Simulation summary

Hg4Te2SSe (#8) by sX-LDA => computed band gap 0.00 eV
RuAuF6 (R-3m) by HISS => computed band gap 2.61 eV
Mn2Ni5Co (#156) by r2SCAN => computed band gap 0.00 eV
C40H60N2O6 (#2), under 2 GPa by N12-SX => computed band gap 1.68 eV [observed: C40H60N2O6 (P-1): optical gap 1.91 eV (film, optical absorption)]
PbMg2SeTe2 (#8), cell parameters taken from PbCd2SeTe2 by OFR2 => computed band gap 1.68 eV
sphalerite zinc monoselenide by HSE06 => computed band gap 2.50 eV [observed: band gap 2.8 eV (cubic)]
CsGeSbI6 (#149) by evGW0@r2SCAN => computed band gap 3.82 eV
HfZr3STe7 (#156) by PBEsol => computed band gap 0.00 eV
TiZrVTe6 (Cm), +1.6% biaxial strain in the (001) plane, other dimensions held by HSE06 => computed band gap 0.00 eV
Cu2CrSe4 (#42) by HSE06 => computed band gap 0.85 eV
CoNi3 (#187), biaxially strained by +1% in the (0001) plane by N12 => computed band gap 0.00 eV
Y4AlBi5 (#87), cell parameters taken from Y4AlSb5 by HSE06 => computed band gap 0.00 eV